Formula; Symmetry; Theory; Remark; Volume [Å³/atom]; measured
AgAuCd2Sb2; #115; PET-OMAD-S (machine-learned potential); -; 23.5; -
Ta6C5Si; #12; PBE; -; 12.2; -
MgZnCd2O4; Amm2; SCAN; -; 14.5; -
NiGa2S4; P-3m1; r²SCAN+D3(BJ); not the ground state; 19.3; -
Ga2ScAlP4; #24; PBEsol; -; 21.5; -
Sn2CGe; #160; LDA; -; 21.1; -
Si3Ge5; P-43m; GFN1-xTB (tight binding); -; 23.4; -
MoIr3; Pm-3m; PET-MAD-S 1.6 (machine-learned potential); -; 14.5; MoIr3 (P63/mmc): volume = 14.29 Å³/atom (diffraction)
Hg3ZnSe2Te2; Cm; PBEsol; -; 29.8; -
Mg3ICl5; #157; rev-vdW-DF2; -; 24.9; -
ordered Hf0.5Zr0.5O2; #119; r²SCAN; -; 14.2; -
6R-tantalum disulfide; -; PBE+D3(BJ); -; 18.5; TaS2 (Fmm2): volume = 35.06 Å³/atom (diffraction)
ordered HgAl0.5In1.5Se4; #5; PBEsol; -; 27.4; -
ordered Hg0.5Zn0.5Se0.5Te0.5; #156; PET-OMAD-S (machine-learned potential); -; 28.3; -
Li2MgAg4Cd; C2/m; PBE; -; 17.7; -
alpha-NaHg; -; PBE; -; 26.5; volume = 25.26 Å³/atom (diffraction)
Ga4P2AsSb; R3m; PBEsol; -; 22.7; -
CdZn2O3; #157; PBEsol; -; 13.2; -
hawleyite (cadmium sulphide); -; PBE; -; 26.2; volume = 24.81 Å³/atom (diffraction)
ordered CsAg2Cl2I0.5Br0.5; #6; PET-OMat-S (machine-learned potential); -; 35.6; -
In2GaAl3N6; #157; PBE; -; 12.5; -
LiIn; Pm-3m; r²SCAN; -; 18.9; LiIn (Fd-3m): volume = 19.53 Å³/atom (diffraction)
SiGe2N4; I-42d; r²SCAN; -; 10.7; -
ScTiAl2O6; #146; MACE-MPA-0 (machine-learned potential); -; 9.8; -